Compound	Symmetry	Case	Theory	Remark	Result	measured
Zn11Ca3	Immm	-	GGA-PBEsol	-	E_f -0.24 eV atom⁻¹	-
Pd3S8	R-3	phosphorus substituting for sulfur (4-fold site), 1-in-24 replacement	GAM	doubtful: it includes the strain energy of another functional's geometry	substitution energy E_sub -0.13 eV	-
CrPt6Cu	Fm-3m	neutral Cr-on-Cu antisite, 32-atom cell, from the pure elements	BEEF-vdW	-	formation enthalpy -0.72 eV	-
TaTiCrC3	Cm	manganese substituting for chromium (site 2 of 2), 1-in-4 replacement	PBEsol+DMFT	-	maximum instantaneous local moment of a d shell 2.516 μB	-
Sn2Ir	-	(311)-oriented film, thickness ≈ 8 Å, Pb substituted for the outermost Sn	HISS	-	vacuum work function 4.45 eV	-
BaMgAuAg	R3m	neutral Mg-on-Au antisite, 32-atom cell	r²SCAN	-	DOS within ~0.4 eV of EF 0.485 states/eV per atom	-
ZrPbSc2O6	Pmn21	sulfur substituting for oxygen (site 1 of 4), 1-in-24 replacement	HSE	-	computed widest band gap in the vicinity of the Fermi level 3.787 eV; computed occupied-unoccupied gap 3.787 eV	-
RhCo6Ni2Al3	Fmmm	neutral Al-on-Co antisite (next to 4 Al, 4 Co and 4 Ni), 36-atom cell, from the pure elements	GGA-PBEsol	doubtful: it relaxed to a cell whose proportions differ from the given one's by over 8%	formation enthalpy -0.68 eV	-
V2NiMnO7	C2	-	GGA-PBEsol	not the ground state	E_f -1.91 eV atom⁻¹	-
PtSe	P42/m	neutral antisite selenium on the platinum sublattice (site 1 of 3), Se-rich environment, 32 atoms per supercell	HSE	doubtful: it includes the strain energy of another functional's geometry	formation enthalpy 0.91 eV	-
IrTe5 (010) surface	C2/m	6.1 Å thick	r²SCAN	-	computed bandgap 0.00 eV	-
Zn5AgSc4	P4/mmm	-	MACE-MPA-0 (machine-learned potential)	without LO-TO splitting	maximum zone-center phonon frequency (no LO-TO splitting) 176 cm^-1	-
Ta2Ag2Se5S	Cm	-	GGA-PBEsol	-	DOS within ~0.4 eV of EF 0.123 states/eV per atom; alloy formation enthalpy from the Cmcm parent compounds AgTaS3 and AgTaSe3 7.189 meV per atom	-
BeRbI3 (001) surface	C2/m	12.0 Å thick	HSE	-	surface energy γ 0.03 J m-2	-
Cu2NiLa	R3m	neutral antisite copper on the nickel sublattice, 32-atom simulation cell	r²SCAN	-	mean outward displacement of first-shell atoms from the defect site 0.023 angstrom; max. displacement of host atoms 0.049 angstrom	-
CrB-type manganese monoboride (001) surface	-	13.2 Å thick	HSEsol	-	magnetic moment 1.34 μB per atom	-
Cd4MgS2Se3	Cm	indium substituting for cadmium (site 2 of 4), 1-in-12 replacement	HSE	-	computed widest band gap in the vicinity of the Fermi level 1.218 eV; computed occupied-unoccupied gap 0.000 eV	-
CaPtAl	Pbcm	(010) surface, 15.1 Å film	r2SCAN+SOC	-	vacuum work function 3.35 eV	-
Cu2La2O5 (010) surface	Pbam	15.6 Å thick	r²SCAN	-	DOS within ~0.2 eV of EF 0.297 states/eV per atom	-
NiRh4	Immm	-	MS0	doubtful: it includes the strain energy of another functional's geometry	E_f 0.05 eV atom⁻¹	-
α-lithium magnesium nitride (110) surface	F-43m	7.0 Å thick	sX-LDA	-	computed min. direct gap 1.857 eV	bulk LiMgN (alloy, Fm-3m): band gap 3.3 eV
InPt2Y	P21/m	-	r²SCAN	-	mean atomic volume 20.2 Å³ per atom	-
ordered GeSe0.5Te0.5 (010) surface	Cm	8.1 Å thick	GGA-PBEsol	-	EA 4.15 eV	-
Ga2InZr2	P4/mbm	neutral antisite indium on the gallium sublattice, 30-atom simulation cell	GGA-PBEsol	-	DOS within ~0.4 eV of EF 0.474 states/eV per atom	-